First-principles data

Calculations on β-SiC with PET-MAD-S 1.6 (machine-learned potential) yield a speed of sound (shear waves, polycrystal) of 7.317 km s⁻¹ and a Debye temperature from elastic constants of 1100 K. Experimentally, SiC (F-43m) has a Debye temperature of 1200 K (3C). Experimentally, SiC (phase not stated) has a transverse speed of sound of 7.43 km/s (ultrasonic).
Calculations on tetragonal TiZrSr₂O₆ [#87] with MACE-MPA-0 (machine-learned potential) yield a volume of 13.3 Å³ per atom.
With PET-OMat-S (machine-learned potential), we obtain for monoclinic PbSi₅N₈ [#6] a compression modulus of 149 GPa.
With DFT (PBE), we obtain for cubic Ta [#225] a volume of 18.7 Å³ per atom. In the lab, Ta (P-421m) shows a volume of 18.44 Å³/atom (295 K, diffraction).
With PET-OMAD-S (machine-learned potential), we obtain for ZnHgTe2 [R3m] (+1% biaxial strain in the (0001) plane) a volume of 31.6 Å³ per atom.
With optB88-vdW, we obtain for cubic Ag₄ScLa₃ [#229] (remark: doubtful: it includes the strain energy of another functional's geometry) a ΔHf of -0.26 eV/atom.
With DFT (PBE), we obtain for CdCo2O3 [I-4m2] (remark: not the ground state) a ΔHf of -0.75 eV/atom.
With GFN1-xTB (tight binding), we obtain for monoclinic Ge₃Si₇ [#8] (-1.2% [100] uniaxial strain) (remark: doubtful: the gap is so narrow that the bands may be inverted) a directional harmonic mean hole mass ⟨1/mh*⟩⁻¹ of 0.225 m₀.